InBi (P-6m2), +1% strain applied along the [0001] axis by DFT-r2SCAN => lattice constant a 3.394 Å, calculated density 8.983 g cm⁻³, mean nearest-neighbor separation 3.394 Å, shortest In nearest-neighbour distance 3.394 Å, average strain perpendicular to the loading direction -0.066 %
Cd4HgZnSe6 (P3m1) by DFT-PBEsol => lattice constant a 4.246 Å, c lattice constant 20.93 Å, calculated density 6.044 g cm⁻³, mean nearest-neighbor separation 2.586 Å
CuAlSe2 (R3m) by DFT-r2SCAN => lattice constant a 3.973 Å, c lattice constant 19.16 Å, calculated density 4.726 g cm⁻³, mean nearest-neighbor separation 2.363 Å; vs expt.: CuAlSe2 (chalcopyrite, I-42d): density 4.7 g/cm³
stibnite (Sb2S3) by HSE06+D3 => lattice constant a 11.55 Å, b 3.811 Å, c lattice constant 11.20 Å, calculated density 4.580 g cm⁻³, mean nearest-neighbor separation 2.485 Å, shortest Sb nearest-neighbour distance 2.447 Å; vs expt.: a = 11.33, b = 3.83, c = 11.25 Å (diffraction, on the paper's own axes), density 4.64 g/cm³ (black, 298 K)
C34H44 (P-1), at 1.5 GPa by HSE06+D3 => lattice constant a 5.183 Å, b 8.169 Å, c lattice constant 14.44 Å, calculated density 1.284 g cm⁻³, mean nearest-neighbor separation 1.127 Å, shortest H nearest-neighbour distance 1.078 Å; vs expt.: C34H44 (P-1): a = 5.392, b = 8.66, c = 15.19 Å (single crystal, 223.2 K, single-crystal X-ray diffraction, on the paper's own axes)
SrZn3Ga (I4mm) by DFT-r2SCAN => lattice constant a 4.350 Å, c lattice constant 10.61 Å, calculated density 5.848 g cm⁻³, mean nearest-neighbor separation 2.719 Å
Au3Ni4Si (P4/mmm), at 9 GPa by DFT-r2SCAN => lattice constant a 2.770 Å, c lattice constant 13.12 Å, calculated density 14.07 g cm⁻³, mean nearest-neighbor separation 2.504 Å
Ta2WSiC4 (P3m1) by DFT-r2SCAN => lattice constant a 3.254 Å, c lattice constant 11.24 Å, calculated density 10.02 g cm⁻³, mean nearest-neighbor separation 1.979 Å, shortest Si nearest-neighbour distance 1.905 Å, longest Si bond length in the first coordination shell 1.961 Å
LaIr2Ga2 (P4/nmm) by DFT-r2SCAN => lattice constant a 4.314 Å, c lattice constant 10.17 Å, calculated density 11.63 g cm⁻³, mean nearest-neighbor separation 2.657 Å
Ga2Al3AsSb4 (Cm), -1% strain applied along the [010] axis by DFT-HSE06 => lattice constant a 22.30 Å, b 4.249 Å, c lattice constant 6.083 Å, calculated density 4.684 g cm⁻³, mean nearest-neighbor separation 2.581 Å, shortest Sb nearest-neighbour distance 2.635 Å
chalcopyrite-type ZnGeP2, (110) biaxial strain, ε = -0.5% by DFT-HSE06 => lattice constant a 5.464 Å, c lattice constant 10.69 Å, calculated density 4.164 g cm⁻³, mean nearest-neighbor separation 2.334 Å, shortest Ge nearest-neighbour distance 2.322 Å, longest Ge bond length in the first coordination shell 2.327 Å; vs expt.: unstrained ZnGeP2 (chalcopyrite, I-42d): a = 5.465, c = 10.771 Å, density 4.04 g/cm³ (298 K)
InSe (I4/mmm), -3% biaxial strain in the (110) plane by DFT-r2SCAN => lattice constant a 4.146 Å, c lattice constant 11.16 Å, calculated density 6.715 g cm⁻³, mean nearest-neighbor separation 2.602 Å, shortest In nearest-neighbour distance 2.602 Å, longest In bond length in the first coordination shell 3.007 Å; vs expt.: unstrained InSe (phase not stated): density 5.55 g/cm³
Pb5S2SeTe2 (I4mm), +2.4% biaxial strain in the (110) plane by DFT-r2SCAN => lattice constant a 4.460 Å, c lattice constant 32.74 Å, calculated density 7.318 g cm⁻³, mean nearest-neighbor separation 2.932 Å, shortest Se nearest-neighbour distance 2.847 Å, longest Se bond length in the first coordination shell 3.204 Å
WAlO4 (C2/m) by DFT-r2SCAN => lattice constant a 9.123 Å, b 5.730 Å, c lattice constant 4.565 Å, calculated density 7.655 g cm⁻³, mean nearest-neighbor separation 1.897 Å, β angle of the conventional unit cell 92.31 °; vs expt.: a = 9.069, b = 5.705, c = 4.541 Å (X-ray diffraction, on the paper's own axes), density 7.69 g/cm³ (single crystal)
MoRuIrO6 (P3m1), (0001) biaxial strain, ε = -1.2% by DFT-PBEsol => lattice constant a 3.422 Å, c lattice constant 8.366 Å, calculated density 9.500 g cm⁻³, mean nearest-neighbor separation 2.075 Å, shortest Mo nearest-neighbour distance 2.095 Å, longest Mo bond length in the first coordination shell 2.151 Å
K2Na2PoTe (P4/nmm) by DFT-PBEsol => lattice constant a 5.034 Å, c lattice constant 16.71 Å, calculated density 3.613 g cm⁻³, mean nearest-neighbor separation 3.282 Å
IrNiSi (P4/nmm), at 6 GPa by DFT-r2SCAN => lattice constant a 3.481 Å, c lattice constant 5.949 Å, calculated density 12.85 g cm⁻³, mean nearest-neighbor separation 2.315 Å, shortest Ni nearest-neighbour distance 2.304 Å, longest Ni bond length in the first coordination shell 2.731 Å
Cr2B3 (Cmcm) by DFT-r2SCAN => lattice constant a 2.908 Å, b 18.10 Å, c lattice constant 2.932 Å, calculated density 5.872 g cm⁻³, mean nearest-neighbor separation 1.903 Å; vs expt.: a = 3.026, b = 18.115, c = 2.954 Å (diffraction, on the paper's own axes), density 5.6 g/cm³ (theoretical density)
TiRhPtCu (Pmmm), at 6 GPa by DFT-r2SCAN => lattice constant a 3.497 Å, b 3.843 Å, c lattice constant 4.004 Å, calculated density 12.63 g cm⁻³, mean nearest-neighbor separation 2.598 Å
C2H6Zn (P21/c), at 2 GPa by HSE06+D3 => lattice constant a 3.724 Å, b 6.599 Å, c lattice constant 7.067 Å, calculated density 2.082 g cm⁻³, mean nearest-neighbor separation 1.185 Å, shortest Zn nearest-neighbour distance 1.932 Å; vs expt.: C2H6Zn (P21/c): a = 7.457 Å (single crystal, 150 K, single-crystal X-ray diffraction, on the paper's own axes)
Sb2O5 (C2/c) by DFT-r2SCAN => lattice constant a 12.69 Å, b 4.802 Å, c lattice constant 5.450 Å, calculated density 6.662 g cm⁻³, mean nearest-neighbor separation 1.946 Å, β angle of the conventional unit cell 103.8 °; vs expt.: a = 12.65, b = 4.78, c = 5.42 Å (powder, X-ray diffraction, on the paper's own axes), density 6.7 g/cm³
VMnFeGa (F-43m), +3.6% uniaxial strain along [111] by DFT-PBEsol => lattice constant a 5.723 Å, calculated density 8.214 g cm⁻³, mean nearest-neighbor separation 2.450 Å, shortest Mn nearest-neighbour distance 2.448 Å, longest Mn bond length in the first coordination shell 2.567 Å, average strain perpendicular to the loading direction -0.865 %
Ag2HgSiSeTe3 (Cm), Cm ordering, 67% unlike pairs by DFT-r2SCAN => lattice constant a 9.020 Å, b 8.759 Å, c lattice constant 7.512 Å, calculated density 6.253 g cm⁻³, mean nearest-neighbor separation 2.529 Å
C4H10Se (P1), +0.5% biaxial strain in the (010) plane by r²SCAN+D3(BJ) => lattice constant a 5.007 Å, calculated density 1.622 g cm⁻³, mean nearest-neighbor separation 1.142 Å, shortest C nearest-neighbour distance 1.090 Å, longest C bond length in the first coordination shell 1.095 Å